GeP (R3m), freestanding sheet, 1 layer; rVV10; calculated smallest direct gap: 1.971 eV [experimental value: bulk GeP (C2/m): band gap = 0.9 eV]
tetragonal MoBaO$_4$, (001) surface plane, 6.3 Å film; HISS; calculated smallest direct gap: 6.416 eV [experimental value: bulk MoBaO4 (scheelite, I41/a): optical gap = 4.3 eV (powder, solid-state synthesis at 900 C, crystallite size 154 nm, UV-Vis absorption)]
Ga₃SSeTe (#8), freestanding sheet, 2L; r²SCAN+D3(BJ); calculated smallest direct gap: 1.609 eV
ZnLi$_2$SiS$_4$ (I$\bar{4}$), (100) surface plane, 11.1 Å film; DFT-HSE06; calculated smallest direct gap: 4.178 eV
Pb$_4$MgS$_2$Se$_3$ (R3m), (11$\bar{2}$0) surface plane, 8.3 Å film; HISS+SOC (remark: doubtful: the cells may differ in a second way, such as a distortion that only some of them made, so their differences needn't come from the stated change); calculated smallest direct gap: 1.969 eV
lithium calcium bromide (Li$_2$CaBr$_4$) (C2/m), (110) surface plane, 16.2 Å film; HISS; calculated smallest direct gap: 6.157 eV
Sr$_2$SbBr (I4$_1$/amd); WC; calculated smallest direct gap: 1.041 eV
In3Ga2P2As3 (Cm); HISS; calculated smallest direct gap: 1.324 eV; hole eff. mass (directional harmonic avg.): 0.167 m0
hafnium zirconium selenide (Hf$_4$ZrSe$_{10}$) (C2/m), freestanding sheet, 2 layers; GW (G₀W₀@r²SCAN); calculated smallest direct gap: 2.042 eV
francium tin iodide (Fr$_2$SnI$_4$) (I4/mmm), (100) surface plane, 9.2 Å film; DFT-HSE06; calculated smallest direct gap: 1.794 eV
barium cadmium bismuth fluoride (BaCdBiF) (P4/nmm); HISS+SOC; calculated smallest direct gap: 0.334 eV; hole eff. mass (directional harmonic avg.): 0.177 m0
InAl2P2As (I-4m2), (100) surface, 4.0 Å film; HISS; calculated smallest direct gap: 3.138 eV